First-principles data

| Crystal | Space group | Case | Theory | Result | observed |
|---|---|---|---|---|---|
| Mn<sub>2</sub>Fe<sub>2</sub>Ni | Fmm2 | - | PET-OMat-S (machine-learned potential) | volume 11.3 Å³/atom | - |
| SrSc<sub>2</sub>NbO<sub>6</sub> | R32 | - | GGA-PBE | unit-cell parameter a 5.703 angstrom; lattice constant c 14.01 angstrom; D<sub>calc</sub> 4.624 g/cm^3; mean nearest-neighbour distance 2.016 angstrom | - |
| MgCu2-type SrAl2 | Fd-3m | - | GGA-PBEsol | mean density of states in a window of roughly ±0.2 eV centred on E<sub>F</sub> 0.488 states/eV per atom; Voigt–Reuss–Hill shear modulus 39.84 GPa; Hill-averaged Young's modulus 95.08 GPa; elastic modulus C<sub>11</sub> 101.5 GPa; elastic modulus C<sub>12</sub> 26.77 GPa; elastic modulus C<sub>44</sub> 41.59 GPa | - |
| K2Ge2PSb | P3m1 | - | GGA-PBE | formation energy per atom -0.25 eV/atom | - |
| Ge<sub>2</sub>SiC | P3m1 | at 1.5 GPa | rev-vdW-DF2 | calculated band gap E<sub>g</sub> 0.00 eV | - |
| ZrNCl | R-3m | - | SCAN | calculated band gap E<sub>g</sub> 2.05 eV | band gap = 2.5 eV |
| RbFe<sub>2</sub>Se<sub>3</sub> | Cmcm | on the lattice of CsFe2Se3 | AM05 | magnetic moment 0.98 μB/atom | - |
| MnP-type FeP | - | +3.38% shear strain between [010] and [001] | GGA-PBEsol | mean nearest-neighbour distance 2.215 angstrom; minimum first-shell coordination distance d<sub>min</sub> of Fe 2.215 angstrom; longest Fe–X distance (X = first-shell neighbor) 2.326 angstrom | - |
| LiAlTaP<sub>3</sub> | Ama2 | +4.5% shear strain between [001] and [010] | LDA | mean density of states in a window of roughly ±0.4 eV centred on E<sub>F</sub> 0.302 states/eV per atom | - |
| Ge<sub>3</sub>Si<sub>3</sub>N<sub>8</sub> | C2 | +0.75% biaxial strain in the (010) plane | HSE06@PBE | calculated direct gap E<sub>g</sub>,dir 4.121 eV | - |
| TiRhAl2 | R-3m | - | SCAN | calculated band gap E<sub>g</sub> 0.00 eV | - |
| HfZrTiO<sub>6</sub> | P3m1 | - | LDA | volume 10.0 Å³/atom | - |